With Meep, on r2SCAN with the gap of HSE06, we obtain for AgGaSi2As4 (I-4) a wire grid polarizer contrast ratio at 365 nm of 36.1 dB and a pass-axis transmittance of the wire grid at 365 nm of 62 %. With HSE06, we obtain for ZrSnO3 (R-3) a magnetization M of 0.00 μB per atom. Calculations on TlCuSe4 (Pna21) with r2SCAN+rVV10 yield a G of 9 GPa and a Young's modulus of 24 GPa. Calculations on Ca4ZnSi7 (Fmm2) with r2SCAN yield a bulk modulus of 65 GPa. With HSE06, we obtain for Hg5CdS6 (Cm) a magnetization M of 0.00 μB per atom. Calculations on MoO3·H2O (P1) with r2SCAN+rVV10 yield a bulk modulus of 43 GPa. With r2SCAN+rVV10, we obtain for a (11-20)-oriented wurtzite GaSb surface a surface energy σ of 0.61 J m-2. Calculations on RbMnP (P4/nmm) with Boltzmann equation in r2SCAN+rVV10 (remark: without scattering by spins) yield a lowest directional κ_L at 300 K (r2SCAN+vdW) of 1.82 W m-1 K-1 and a lattice thermal conductivity (κ_xx + κ_yy + κ_zz)/3 at 300 K (r2SCAN, BTE) of 5.86 W m-1 K-1. With r2SCAN, we obtain for Cr3Si4 (I4/mmm) a ΔE_f of -0.19 eV/atom. With r2SCAN, we obtain for Y2CF2 (P-3m1) a volumetric mass density of 5.15 g cm⁻³, a signed distance to the hull of all other phases (positive above) of -105 meV per atom and an energy of cohesion of 6.23 eV/atom. With HSE06, we obtain for ZrV(BO3)2 (R-3) a calculated minimum direct band gap of 2.56 eV. With r2SCAN+rVV10, we obtain for ZnCl2 (Ibam) a bulk modulus of 12 GPa. When ZnCl2 (distorted CdI2 type) is measured, the bulk modulus is 45 GPa (high-pressure phase). With r2SCAN, we obtain for MgZrO3 (R3c) an average volume per atom of 11.5 Å³ per atom. With r2SCAN+rVV10, we obtain for ZnSb2 (Pna21) a volumetric mass density of 5.58 g cm⁻³, a signed distance to the hull of all other phases (positive above) of 11 meV per atom and an energy of cohesion of 2.47 eV/atom. Calculations on W6O15N (Pmma) with r2SCAN yield a calculated band-gap energy of 0.00 eV. Calculations on MgHgSi2As4 (I-4) with a fit to the RPA's screening (on r2SCAN's bands) yield a screening wave vector of 1.19 Å⁻¹. Calculations on a (0 1 3)-oriented Pb4Sn2Ta2O13 surface (Imm2) with r2SCAN yield a surface energy σ of 1.04 J m-2. With PBEsol, we obtain for ScMnCo4Al2 (P4/mmm) a highest Γ-point phonon frequency without LO–TO splitting of 407 1/cm. Calculations on TaW4SiB2 (I4/mcm) with r2SCAN yield a magnetization M of 0.00 μB per atom. With r2SCAN, we obtain for TiTa4Al3 (I4/mcm) a ΔE_f of -0.28 eV/atom. Calculations on LiTiPdIn (F-43m) with r2SCAN yield a magnetization M of 0.00 μB per atom. With r2SCANh, of the electrons alone, at long wavelengths, we obtain for Mg2Ga2(CN2)5 (P-1) a birefringence Δn of 0.406 and a RI of 1.776. With r2SCAN, we obtain for CsAu3In6 (P-3m1) an average volume per atom of 28.1 Å³ per atom. Calculations on a (3 3 1)-oriented Li2Sc2O surface (Fd-3m) with r2SCAN+rVV10 yield a surface energy σ of 0.89 J m-2. With r2SCAN, we obtain for Cu6TaNbTe8 (F-43m) (temperature: 300) a c-axis lattice thermal conductivity at 300 K from the Boltzmann transport equation with r2SCAN of 4.39 W m-1 K-1. Calculations on Li3B4C4 (P2/m) with r2SCAN yield a ΔE_f of -0.29 eV/atom. Calculations on a (1 0 5)-oriented La2YMg2 surface (I4/mmm) with PBEsol yield a surface energy σ of 0.92 J m-2. Calculations on layered LiCoO2 with r2SCAN yield a G of 102 GPa and a Young's modulus of 254 GPa. In experiments on it, the shear modulus is 80 GPa (pulse-echo ultrasound) and the Young's modulus is 198 GPa (pulse-echo ultrasound). Calculations on AgInO2 (R-3m) (temperature: 300, grain: 50) with Boltzmann equation in PET-MAD, on a structure that the potential relaxed and DFT didn't yield a wave-like tunneling fraction of κ_L at 300 K from the Boltzmann transport equation with a machine learning potential of 0.81 %, a relative weight of the four-phonon channel in the scattering of phonons that carry heat, from MLIP-based Boltzmann transport at 300 K of 17.2 %, a mean free path above which phonons carry half of the heat at 300 K (Boltzmann transport, machine-learned potential) of 42.1 nm, an a-axis lattice thermal conductivity at 300 K (BTE, machine-learned potential) of 13.50 W m-1 K-1, a lattice contribution to the thermal conductivity along b at 300 K (Boltzmann transport, ML interatomic potential) of 13.50 W m-1 K-1 and a lattice thermal conductivity along the c axis at 300 K (BTE, MLIP) of 18.36 W m-1 K-1. With r2SCAN, we obtain for a (10-17)-oriented MoBO3 surface (R-3c) a surface energy σ of 1.36 J m-2. Calculations on AuTiS2 (P63/mmc) with r2SCAN yield a volumetric mass density of 6.79 g cm⁻³, an energy of cohesion of 4.56 eV/atom and a N(E_F) of 0.372 per eV per atom. With r2SCAN, we obtain for the (111) surface of Th3PoO8 (Pm-3m) an ionization potential of 5.89 eV.